DFT results

Crystal	Space group	Case	Theory	Remark	Volume [Å³ per atom]	experiment
γ-copper monobromide	F$\bar{4}$3m	-	RPBE+D3	-	23	volume = 23.09 Å³/atom (diffraction)
monoclinic In$_{2}$GaAlO$_{6}$	Cm	(001) biaxial strain, ε = +1%	SevenNet-0 (machine-learned potential)	-	12	-
hexagonal IrCo$_{3}$	P$\bar{6}$m2	-	PET-OMat-S (machine-learned potential)	-	12	-
Cu2SnGeO6	R3	-	PBEsol	-	10	-
RuCo3	C2/m	-	PBE	-	12	-
rhombohedral In$_{4}$AlP$_{5}$	R3m	-	PET-OMat-S (machine-learned potential)	-	25	-
fct CoPt	-	-	PBEsol	-	13	volume = 13.34 Å³/atom (diffraction)
tetragonal PbCaRu$_{2}$O$_{6}$	I$\bar{4}$2m	-	PBEsol	doubtful	12	-
ScTaGa2	Pmmm	-	RPBE	-	18	-
monoclinic SnSi$_{2}$Ge$_{3}$	Cm	Cm chemical order, 44% hetero-pairs	GFN1-xTB (tight binding)	-	25	-
CaFe2PAs	I4mm	-	MACE-MPA-0 (machine-learned potential)	-	15	-
orthorhombic tin(II) oxide	Pmn2$_{1}$	-	rev-vdW-DF2	-	19	SnO (P4/nmm): volume = 18.13 Å³/atom (296 K, diffraction)
tetragonal PbVO$_{3}$	-	(110) biaxial strain, ε = +1.6%	r2SCAN	-	14	unstrained PbVO3 (P4mm): volume = 13.49 Å³/atom (293 K, diffraction)
hexagonal cadmium monosulfide	P6$_{3}$mc	(10$\bar{1}$0) biaxial strain, ε = +1%	PET-MAD-S 1.6+D3(BJ) (machine-learned potential)	-	25	unstrained CdS (F-43m): volume = 24.81 Å³/atom (diffraction)
HfZrMo4N6	P3m1	-0.8% biaxial strain in the (0001) plane	PBE	-	11	-
forsterite (dimagnesium silicate)	Pnma	pressurized to 7.5 GPa	r2SCAN	-	10	Mg2SiO4 (Pnma) at ambient pressure: volume = 10.34 Å³/atom (296 K, diffraction)
rock salt hafnium(IV) carbide	Fm$\bar{3}$m	-	PBEsol	-	12	-
orthorhombic TiSnS$_{4}$	Imma	(100) biaxial strain, ε = -0.75%	PET-OMAD-S (machine-learned potential)	-	21	-
rhombohedral Cs$_{2}$SnBr$_{3}$I$_{3}$	R3m	(11$\bar{2}$0) biaxial strain, ε = +1%	PET-MAD-S 1.6 (machine-learned potential)	-	42	-
trigonal In$_{6}$P$_{5}$As	P3m1	-	PET-OMat-S (machine-learned potential)	-	27	-
tellurium-I	-	(0001) biaxial strain, ε = +2.4%	PBE+D3(BJ)	-	33	unstrained Te (P3221): volume = 33.77 Å³/atom (diffraction)
trigonal Zn$_{8}$S$_{7}$Te	P3m1	-	Stillinger-Weber (force field)	-	21	-
Na6CdCl8	Fm-3m	-	PET-MAD-S 1.6 (machine-learned potential)	-	23	-
Nb2AlC MAX phase	P63/mmc	-1.5% biaxial strain in the (0001) plane	PET-OMat-S (machine-learned potential)	-	15	-
orthorhombic Au$_{2}$Cu$_{2}$In$_{3}$Sn	Pmm2	(010) biaxial strain, ε = -2%	PET-OMat-S (machine-learned potential)	-	20	-
rhombohedral In$_{2}$GaAlS$_{6}$	R3	R3 chemical order, 62% hetero-pairs	PBEsol	-	20	-
rhombohedral IrCo$_{3}$Si$_{4}$	R3	-	SevenNet-0 (machine-learned potential)	-	12	-
monoclinic Nb$_{2}$Mo$_{2}$Se$_{5}$S	Pm	(001) biaxial strain, ε = +1.6%	GFN1-xTB (tight binding)	-	19	-
cubic KRbAu$_{2}$	Fm$\bar{3}$m	(001) biaxial strain, ε = -0.8%	PBE	-	34	-
rhombohedral MgCuGaAl$_{3}$O$_{8}$	R3m	-	MACE-MPA-0 (machine-learned potential)	-	10	-
c-elemental silicon	-	-	r2SCAN	-	20	volume = 20.02 Å³/atom (300 K, diffraction)
SnGe	F-43m	-	PBEsol	-	28	-